formula; symmetry; system; functional; remark; E_f [eV atom⁻¹]; expt.
TiIrRhZn; F-43m, #216; -; DFT (PBEsol); -; -0.75; -
Zr8MnNi; C2/m, #12; superlattice, 2/2 stacking; BEEF-vdW; -; -0.08; -
RhGe; Pnma; -; DFT (PBEsol); -; -0.59; formation enthalpy -113.8 kJ/mol (direct synthesis calorimetry)
Sr2Zn2In4SnPb; P4mm, #99; superlattice, 2/2 stacking; hybrid DFT (HSE06); doubtful: it includes the strain energy of another functional's geometry; -0.33; -
Al6N3P2As; Pm; -; WC; doubtful: it includes the strain energy of another functional's geometry; -0.84; -
Zr2Fe3W; R-3m, #166; -; r2SCAN+rVV10; -; -0.07; -
Rh8CuNi; P4/nmm, #129; superlattice, 2/2 stacking; DFT (r2SCAN); -; 0.04; -
BeHgSi2As4; I-4, #82; -; DFT (PBEsol); -; -0.07; -